With DFT-PBE, we obtain for zinc-blende AlSb a volume of 30.3 Å³ per atom. As measured, AlSb (F-43m) has a volume of 28.86 Å³/atom (diffraction).
Calculations on rock-salt SnTe with revPBE yield a volume of 33.6 Å³ per atom. In experiments on it, the volume is 31.45 Å³/atom (diffraction).
Calculations on NiPdSi2 [No. 99] (at p = 4.5 GPa) with PET-MAD-S 1.6 (machine-learned potential) yield a volume of 12.5 Å³ per atom.
Calculations on ordered AlSe0.5S0.5 [No. 187] (ε_biax = -1.5% in the (0001) plane) with PET-OMAD-S+D3(BJ) (machine-learned potential) yield a volume of 21.5 Å³ per atom.
With EAM (force field), we obtain for hexagonal close-packed Zr a volume of 23.2 Å³ per atom. When it is measured, the volume is 23.28 Å³/atom (diffraction).
With MACE-MPA-0 (machine-learned potential), we obtain for Al3ScO6 [No. 164] a volume of 10.0 Å³ per atom.
Calculations on Zn2Cd2S3Se [No. 156] with DFT-PBE yield a volume of 24.0 Å³ per atom.
Calculations on ordered SnS0.5Se0.5 [No. 166] (at p = 2 GPa) with DFT (LDA) yield a volume of 23.6 Å³ per atom.
Calculations on Ni5PtSi3 [No. 38] with DFT-PBEsol yield a volume of 11.6 Å³ per atom.
With DFT-PBE, we obtain for Ni5Ca [No. 191] a volume of 13.9 Å³ per atom.
With PET-OMat-S (machine-learned potential), we obtain for AlGaAsSb [No. 160] (-1% uniaxial deformation along [0001]) a volume of 26.5 Å³ per atom.
With MACE-MPA-0 (machine-learned potential), we obtain for CePdGa6 [P4/mmm] a volume of 19.3 Å³ per atom.
Calculations on low cristobalite (SiO2) with rigid-ion Morse (force field) yield a volume of 13.3 Å³ per atom. In the lab, it shows a volume of 14.40 Å³/atom (338 K, diffraction).
With PET-OMat-S (machine-learned potential), we obtain for CaY2CrO6 [R-3] (-2% biaxial strain in the (0001) plane) a volume of 12.7 Å³ per atom.
With PET-MAD-S 1.6 (machine-learned potential), we obtain for Al3Ga3NAs5 [No. 6] (+1.2% uniaxial deformation along [001]) a volume of 20.5 Å³ per atom.
Calculations on AgSbO2 [No. 26] with DFT-PBE yield a volume of 15.5 Å³ per atom.
With PET-OMat-S (machine-learned potential), we obtain for Zn5CdO6 [No. 156] a volume of 13.1 Å³ per atom.
Calculations on MgZn2O3 [Cm] with MACE-MPA-0 (machine-learned potential) yield a volume of 12.3 Å³ per atom.
With DFT-r2SCAN, we obtain for Ni6Si2Ge [No. 174] (at p = 20 GPa) a volume of 10.1 Å³ per atom.
With DFT-PBE, we obtain for SrNbO3 [I4/mcm] (at 5 GPa) a volume of 13.0 Å³ per atom. Experimentally, SrNbO3 (Pnma) at ambient pressure has a volume of 13.07 Å³/atom (diffraction).
Calculations on AlGaS3 [No. 9] (ε_biax = +0.75% in the (001) plane) with DFT-PBEsol yield a volume of 21.5 Å³ per atom.
Calculations on NbZrN2 [No. 123] (ε_biax = +1% in the (001) plane) with DFT-PBEsol yield a volume of 11.3 Å³ per atom.
Calculations on cubic PbCsI3 (at p = 1 GPa) with DFT-PBEsol yield a volume of 46.7 Å³ per atom. Experimentally, PbCsI3 (Pnma) at ambient pressure has a volume of 44.51 Å³/atom (295 K, diffraction).
With DFT (LDA), we obtain for Hf3Zr3C2N2 [Pm] a volume of 14.1 Å³ per atom.
With DFT-PBE, we obtain for TiSrN2 [No. 129] a volume of 14.7 Å³ per atom.
With DFT-PBE, we obtain for AlNbTi2C2 [No. 156] a volume of 13.0 Å³ per atom.
Calculations on NaAg4CrO4 [Pmmn] with PBE+U yield a volume of 15.1 Å³ per atom.
With MACE-MPA-0+D3(BJ) (machine-learned potential), we obtain for ZnCdGeO4 [No. 51] a volume of 12.0 Å³ per atom.
With PET-OMAD-S+D3(BJ) (machine-learned potential), we obtain for ordered Sn0.2Si0.8C [No. 160] (ε_biax = -1.5% in the (0001) plane) a volume of 10.9 Å³ per atom.
Calculations on wurtzite CdTe [P63mc] (started as Cmc21) with DFT-PBE yield a volume of 35.9 Å³ per atom. Experimentally, CdTe (F-43m) has a volume of 34.01 Å³/atom (diffraction).
Calculations on CuAg3Cl2Br2 [No. 166] (at p = 1 GPa) with GFN1-xTB (tight binding) yield a volume of 21.5 Å³ per atom.
Calculations on GaS [No. 166] with PBE+D3(BJ) yield a volume of 21.6 Å³ per atom. As measured, GaS (P63/mmc) has a volume of 21.57 Å³/atom (diffraction).